We ran PBEsol on rhombohedral WNbMo$_{3}$ (space group R3m, #160) and found that its calculated electronic band gap is 0.00 eV. We ran r²SCAN on wurtzite boron nitride (uniaxial strain ∥ [1-100]: +1.2%) and found that its volume is 6.0 Å³/atom. As measured, unstrained BN (F-43m) has a volume of 5.91 Å³/atom (diffraction). We ran PBEsol on tetragonal potassium orthovanadate (K$_{3}$VO$_{4}$) (space group I-42m, #121) (-2% biaxial strain parallel to (001)) and found that its min. optical phonon freq. at Γ (imag. as negative) is 63.01 cm^-1, its average electronic part of the relative permittivity is 2.634, its direction-averaged n(0) is 1.623 and its extraordinary minus ordinary refractive index is 0.009. We ran LDA on HfTi2GeO8 (space group Immm) and found that its calculated electronic band gap is 1.70 eV. We ran MACE-MPA-0 (machine-learned potential) on rhombohedral ZnGa$_{4}$P$_{4}$S (space group R3m, #160) (+1.5% biaxial strain parallel to (11-20)) and found that its strain-induced change in total energy is 4.252 meV/atom and its average in-plane stress (σ$_{xx}$ + σ$_{yy}$)/2 (tensile > 0) is 2.163 GPa. When TbFe2B2 (space group I4/mmm) is calculated with r²SCAN (remark: doubtful: it relaxed to a cell whose proportions differ from the given one's by over 8%), the heat of formation is -0.31 eV/atom. When HfIrRhIn (space group I-4m2) is calculated with r²SCAN, the ρ$_{0λ}$ along c is 6.298 10⁻¹⁶ Ω m². We ran PBEsol on hexagonal Zr$_{3}$Ti$_{3}$Ga$_{2}$P (space group P-62m, #189) and found that its volume is 17.3 Å³/atom. We ran r²SCAN on In2PBi (space group P3m1) (on the lattice of In2PSb) and found that its ⟨d$_{NN}$⟩ is 2.655 Å and its ⟨d⟩ from the Bi site to its 4 NNs is 2.809 Å. We ran PET-MAD-S 1.6 (machine-learned potential) on monoclinic Na$_{2}$YBiTe$_{3}$Se (space group Pm, #6) (-1% biaxial strain parallel to (010)) and found that its strain-induced change in total energy is 1.296 meV/atom and its average in-plane stress (σ$_{xx}$ + σ$_{yy}$)/2 (tensile > 0) is -0.650 GPa. When tetragonal Zr$_{3}$Cu (space group P4/mmm, #123) is calculated with HSE06, the electronic DOS in a window of about ±0.2 eV centered on the Fermi energy is 0.531 states/eV per atom. We ran WC on tetragonal Fr$_{2}$CdH$_{4}$ (space group I4/mmm, #139) and found that its calculated electronic band gap is 1.34 eV. When tetragonal K$_{2}$TlVSe$_{4}$ (space group I-42m, #121) (uniaxial strain ∥ [001]: +1%) is calculated with HSE06, the min. optical phonon freq. at Γ (imag. as negative) is 41.08 cm^-1. When orthorhombic Ca$_{4}$TeSeF$_{4}$ (space group Cmmm, #65) (+1% biaxial strain parallel to (001)) is calculated with PET-OMAD-S (machine-learned potential), the min. optical phonon freq. at Γ (imag. as negative) is -26.85 cm^-1. When cubic Ba$_{2}$TaMnO$_{6}$ (space group Fm-3m, #225) is calculated with r²SCAN (remark: not the ground state; without LO-TO splitting), the highest Γ-point phonon frequency is 769 cm^-1. We ran MACE-MPA-0 (machine-learned potential) on tetragonal Al$_{3}$P$_{2}$As (space group I-4m2, #119) and found that its heat of formation is -0.58 eV/atom. We ran LDA on ZrTiSe4 (space group P2/m) (remark: without LO-TO splitting) and found that its highest Γ-point phonon frequency is 289 cm^-1. When hexagonal CdAgBi (space group P6$_{3}$mc, #186) is calculated with rev-vdW-DF2, the electronic DOS in a window of about ±0.2 eV centered on the Fermi energy is 0.427 states/eV per atom, the G$_{VRH}$ is 5.97 GPa, the polycrystalline Young's modulus (Hill) is 17.25 GPa, the C$_{11}$ is 61.56 GPa, the C$_{12}$ is 58.20 GPa and the C$_{13}$ is 40.09 GPa. We ran r2SCAN+rVV10 on orthorhombic BeZn$_{3}$S$_{2}$Se$_{2}$ (space group Amm2, #38) and found that its hole effective mass (harmonic mean over directions) is 0.398 mₑ. We ran r²SCAN on Na4H4TeS3 (space group P1) and found that its polycrystalline transverse sound velocity is 2.059 km/s and its elastic Debye temperature θ$_{D}$ is 259.9 K. When NOCl (space group P21/c) is calculated with rVV10, the volume is 19.2 Å³/atom. When cubic Cr$_{2}$Co (space group Fd-3m, #227) (-1.5% biaxial strain parallel to (111)) is calculated with PET-MAD-S 1.6 (machine-learned potential), the min. optical phonon freq. at Γ (imag. as negative) is 134.7 cm^-1. We ran RPA@r2SCAN on hexagonal aluminum nitride (AlN) (space group P6$_{3}$/mmc, #194) and found that its relative energy vs. the wurtzite polymorph is 332.0 meV/atom. When Ni2Ge (space group P63/mmc) (+1% biaxial strain in the (11-20) plane, other dimensions held) is calculated with HSE06, the calculated electronic band gap is 0.00 eV. We ran r²SCAN on Li4SrP2 (space group R-3m) and found that its calculated electronic band gap is 1.36 eV. When ZrPdNiSn (space group F-43m) is calculated with HSEsol, the min. optical phonon freq. at Γ (imag. as negative) is 88.67 cm^-1. We ran AM05 on inverse perovskite Sr$_{3}$PbO (+2% biaxial strain parallel to (110)) and found that its min. optical phonon freq. at Γ (imag. as negative) is 59.44 cm^-1. When tetragonal Rb$_{2}$KTeH (space group P4/mmm, #123) is calculated with SG4, the volume is 33.0 Å³/atom. When Rh2PdZn3 (space group P4/mmm) (at 8 GPa) is calculated with PBEsol, the min. optical phonon freq. at Γ (imag. as negative) is 117.0 cm^-1. We ran r2SCAN+D3(BJ) on orthorhombic H$_{5}$NBr$_{2}$ (space group Imm2, #44) (P = 4 GPa) (remark: without LO-TO splitting) and found that its highest Γ-point phonon frequency is 3257 cm^-1. We ran N12 on monoclinic Y$_{3}$ScAl$_{4}$Ge$_{4}$ (space group Cm, #8) and found that its electronic DOS in a window of about ±0.4 eV centered on the Fermi energy is 0.310 states/eV per atom and its enthalpy of mixing ΔH$_{mix}$ from the Cmcm end members ScAlGe and YAlGe is 11.07 meV/atom. We ran PBEsol on tetragonal SnSiS$_{4}$ (space group I-4, #82) and found that its volume is 24.6 Å³/atom.